r2SCAN+D3(BJ)-ATM+SOC predicts that TaMoN2 (space group P-3m1) has a DOS near E_F (about ±0.4 eV) of 0.415 states/eV per atom. PBE gives Na4IrO4 (space group I4/m) (-3.6% uniaxial strain along [110]) a highest spin magnetic moment among all atomic sites of 1.617 Bohr magnetons, a strain energy of 4.496 meV atom⁻¹ and a uniaxial tensile stress (negative in compression) of -2.931 GPa. LDA gives NiCoSi4 (space group R-3m) a volume of 12 Å³/atom. PBEsol predicts that ordered Ge1.5Si1.5N4 (space group C2) (+1% biaxial strain in the (010) plane) has a maximum first-shell N–neighbour separation r_max of 1.872 Å and a lattice strain Δd/d_0 of the (010) planes of -1.097 %. GFN1-xTB (tight binding) gives NbWSSe3 (space group P3m1) (remark: without LO-TO splitting) a highest Γ-point phonon frequency of 402 1/cm. PBEsol gives KLaSiS4 (space group P21/m) a volume of 25 Å³/atom. HSE06@PBE gives Zn2SSe (space group I-42m) a calculated E_gap of 2.8 eV. LDA gives LiGa2As2 (space group Cmmm) a density ρ of 5.586 g/cm³, an average distance from each atom to its closest neighbor of 2.602 Å, a length of lattice vector a of 4.843 Å, a b-axis lattice constant of 13.31 Å, a lattice parameter c of 2.733 Å and an average of the 6 shortest interatomic distances from the Li site of 2.683 Å. PBEsol predicts that PdAu4Cu3Sn4 (space group C2/m) (at 3 GPa) has a volume of 18 Å³/atom. PBE gives Ru2CoNiSi8 (space group R3m) a DOS near E_F (about ±0.4 eV) of 0.363 states/eV per atom. PBE predicts that ZrGeSiO6 (space group P2) has an average of the 4 shortest interatomic distances from the Zr site of 1.949 Å. PBE predicts that ordered Ga0.75Al0.25Sb (space group R3m) (+2.25% shear strain between [0001] and [1-100]) has a strain energy of 1.209 meV atom⁻¹ and a shear stress of 0.576 GPa. r2SCAN+D3(BJ) gives bismuthinite (Bi2S3) (space group Pnma) a volume of 25 Å³/atom. When it is measured, the volume is 25.36 Å³/atom (diffraction). PBE gives Co2ZrSi6 (space group P-3m1) a formation energy of -0.5 eV per atom. PET-OMat-S (machine-learned potential) gives RhCo2Ni (space group Pmm2) (+2.4% uniaxial strain along [010]) a volume of 12 Å³/atom. GFN1-xTB (tight binding) gives Co2Ni3Si10 (space group I4/mmm) (-2.25% biaxial strain in the (001) plane, other dimensions held) a strain energy of 12.04 meV atom⁻¹ and an avg. in-plane stress (+ = tension) of -6.515 GPa. PET-OMAD-S+D3(BJ) (machine-learned potential) gives niobium phosphide (NbP) (space group I41md) (at 6 GPa) (remark: without LO-TO splitting) a highest Γ-point phonon frequency of 427 1/cm. In experiments on NbP (non-centrosymmetric body-centred tetragonal (NbAs type), I41md) at ambient pressure, the highest zone-centre phonon is 389.2 cm⁻¹ (single crystal, 300 K, polarized micro-Raman). MACE-MPA-0 (machine-learned potential) predicts that CaCu5-type GdCu5 (-1% biaxial strain in the (0001) plane) has an avg. in-plane stress (+ = tension) of -1.862 GPa. rev-vdW-DF2 predicts that ordered Ge0.25Si0.75O2 (space group P-4m2) has an electron band mass of 0.72 m₀. PBE predicts that AlIn3O6 (space group R3) (+1.6% biaxial strain in the (0001) plane) has a strain energy of 6.404 meV atom⁻¹ and an avg. in-plane stress (+ = tension) of 5.452 GPa. PBEsol gives La5Si3 (space group I4/mcm) (+1.2% shear strain between [100] and [001]) an average distance from each atom to its closest neighbor of 2.972 Å, a shortest La–X distance (X in the first shell) of 3.075 Å and a maximum first-shell La–neighbour separation r_max of 3.553 Å. r2SCAN gives ordered Ba0.5Sr0.5RuO3 (space group Amm2) (remark: doubtful: it includes the strain energy of another functional's geometry) a formation energy of -1.9 eV per atom. PBE predicts that ordered Mg0.5Zn0.5O (space group P3m1) has a calculated lowest direct band-gap energy E_dir of 1.558 eV. In experiments on Mg0.5Zn0.5O (alloy, P63mc), the band gap is 4.5 eV (film). SevenNet-l3i5 (machine-learned potential) predicts that ordered Al0.5Ga0.5As (space group Pmc21) has a volume of 24 Å³/atom.